{"formula": "Na1 Te2 Tl1", "sg": "I-4m2", "xc": "PBE+SOC", "remark": "doubtful", "electronic density of states near the Fermi level (within about 0.2 eV) [states/eV per atom]": 0.342, "mean magnitude of the group velocity on the Fermi surface [10⁵ m/s]": 8.793}
{"formula": "Al1 As2 Ga1", "sg": "P-3m1", "xc": "r²SCAN", "electronic density of states near the Fermi level (within about 0.2 eV) [states/eV per atom]": 0.323, "mean magnitude of the group velocity on the Fermi surface [10⁵ m/s]": 6.957}
{"formula": "Bi1 Sb1 Se3", "sg": "Cm", "xc": "PBE+D3(BJ)", "average distance from the Se site to the atoms in its nearest-neighbour shell [Å]": 2.928}
{"formula": "B2 cobalt monosilicide", "xc": "GGA-PBEsol", "remark": "without LO-TO splitting", "highest optical phonon frequency at Γ [cm⁻¹]": 280, "lab value": "CoSi (P213): highest zone-centre phonon 420 cm⁻¹ (single crystal, infrared reflectivity)"}
{"formula": "As2 In3 P1", "sg": "Cmc2_1", "xc": "PET-MAD-S 1.6 (machine-learned potential)", "modulus of rigidity (Hill average) [GPa]": 27.70, "VRH-averaged elastic modulus E [GPa]": 71.88, "Poisson's ratio (Voigt–Reuss–Hill average)": 0.297, "hardness (Vickers, empirical estimate) [GPa]": 4.183, "longitudinal sound speed in the polycrystalline material [km s⁻¹]": 4.262, "shear sound speed (polycrystalline) [km s⁻¹]": 2.289}
{"formula": "zirconium titanate", "sg": "Pmn2_1", "case": "biaxially strained by -0.5% in the (001) plane", "xc": "GGA-PBE", "direction-averaged hole mass mh (harmonic mean) [m₀]": 2.147, "energy difference ΔE with respect to the unstrained lattice [meV per atom]": 0.598, "average in-plane stress (tensile positive) [GPa]": -1.428}
{"formula": "tetragonal potassium niobate", "case": "-1.5% [110] uniaxial strain", "xc": "LDA", "remark": "doubtful", "direction-averaged hole mass mh (harmonic mean) [m₀]": 1.468}
{"formula": "C2 N3 Nb5", "sg": "R-3m", "case": "biaxially strained by -1% in the (10-10) plane", "xc": "GGA-PBE", "average volume per atom [A^3/atom]": 10.9}